r2SCAN predicts that tetragonal Nb3TiRh2 (space group P4mm, tetragonal) (remark: without LO-TO splitting) has a highest-frequency Γ mode without LO–TO splitting of 288 cm-1.
rVV10 predicts that cubic He (space group Pm-3n, cubic) (remark: doubtful: two programs disagree under rVV10; without LO-TO splitting) has a highest-frequency Γ mode without LO–TO splitting of 172 cm-1.
PET-OMAD-S (machine-learned potential) predicts that γ-TiCu (space group P4/nmm) (-1.2% biaxial strain in the (100) plane) (remark: without LO-TO splitting) has a highest-frequency Γ mode without LO–TO splitting of 308 cm-1.
HSE06 predicts that orthorhombic CoVO3 (space group Cmcm, orthorhombic) (remark: without LO-TO splitting) has a highest-frequency Γ mode without LO–TO splitting of 994 cm-1.
r2SCAN predicts that In3Al2P3As2 (space group R3m) (at 1.5 GPa) (remark: without LO-TO splitting) has a highest-frequency Γ mode without LO–TO splitting of 448 cm-1.
HSE06 predicts that tetragonal YLuHgO2 (space group I4mm, tetragonal) (remark: without LO-TO splitting) has a highest-frequency Γ mode without LO–TO splitting of 516 cm-1.
PBEsol gives orthorhombic SrRuNi (space group Imma, orthorhombic) (remark: without LO-TO splitting) a highest-frequency Γ mode without LO–TO splitting of 230 cm-1.
PET-MAD-S 1.6 (machine-learned potential) gives Ti3Ru4Cu (space group R-3m) (remark: without LO-TO splitting) a highest-frequency Γ mode without LO–TO splitting of 279 cm-1.
PBEsol predicts that orthorhombic MgTiO3 (space group Cmcm, orthorhombic) (keeping the MgSiO3 lattice) (remark: without LO-TO splitting) has a highest-frequency Γ mode without LO–TO splitting of 873 cm-1. In experiments on unstrained MgTiO3 (R-3), the highest zone-centre phonon is 714 cm⁻¹ (powder, 293 K, Raman spectroscopy).
r2SCAN gives TaO (space group R-3m) (remark: without LO-TO splitting) a highest-frequency Γ mode without LO–TO splitting of 346 cm-1.
LDA gives Sc3SnO (space group Pm-3m) (remark: without LO-TO splitting) a highest-frequency Γ mode without LO–TO splitting of 476 cm-1.
PET-OMAD-S (machine-learned potential) gives tetragonal HfZrAg2 (space group P4mm, tetragonal) (remark: without LO-TO splitting) a highest-frequency Γ mode without LO–TO splitting of 195 cm-1.
PET-OMAD-S (machine-learned potential) predicts that orthorhombic CdHg3STe3 (space group Amm2, orthorhombic) (ε_biax = -0.8% in the (001) plane) (remark: without LO-TO splitting) has a highest-frequency Γ mode without LO–TO splitting of 221 cm-1.
PET-OMAD-S (machine-learned potential) gives GaIn3N3As (space group P3m1) (remark: without LO-TO splitting) a highest-frequency Γ mode without LO–TO splitting of 577 cm-1.
r2SCAN predicts that tetragonal MnRh2Al3 (space group P4/mmm, tetragonal) (ε_biax = -1.5% in the (001) plane) (remark: without LO-TO splitting) has a highest-frequency Γ mode without LO–TO splitting of 392 cm-1.
r2SCAN gives monoclinic AuPO4 (space group C2/c, monoclinic) (remark: without LO-TO splitting) a highest-frequency Γ mode without LO–TO splitting of 1094 cm-1.
SevenNet-0 (machine-learned potential) gives tetragonal Ru3Al2Si (space group P4/mmm, tetragonal) (keeping the Co3Al2Si lattice) (remark: without LO-TO splitting) a highest-frequency Γ mode without LO–TO splitting of 485 cm-1.
PBEsol predicts that tetragonal Al4P3As (space group P-4m2, tetragonal) (-0.8% [100] uniaxial strain) (remark: without LO-TO splitting) has a highest-frequency Γ mode without LO–TO splitting of 461 cm-1.
PET-OMat-S (machine-learned potential) predicts that orthorhombic AgInSn (space group Ima2, orthorhombic) (remark: without LO-TO splitting) has a highest-frequency Γ mode without LO–TO splitting of 148 cm-1.
PBEsol predicts that tetragonal Pt4Ag (space group I4/m, tetragonal) (remark: without LO-TO splitting) has a highest-frequency Γ mode without LO–TO splitting of 195 cm-1.
r2SCAN gives tetragonal LiYS2 (space group I-42d, tetragonal) (remark: without LO-TO splitting) a highest-frequency Γ mode without LO–TO splitting of 323 cm-1.
PET-OMAD-S (machine-learned potential) gives CdMgSe2 (space group Pmc21) (remark: without LO-TO splitting) a highest-frequency Γ mode without LO–TO splitting of 280 cm-1.
r2SCAN gives Ta2NbRu6Pt3 (space group C2/m) (at 8 GPa) (remark: without LO-TO splitting) a highest-frequency Γ mode without LO–TO splitting of 250 cm-1.
PBEsol gives PbO2 (space group I41/amd) (remark: without LO-TO splitting) a highest-frequency Γ mode without LO–TO splitting of 603 cm-1. As measured, PbO2 (P42/mnm) has a highest zone-centre phonon of 653 cm⁻¹ (Raman).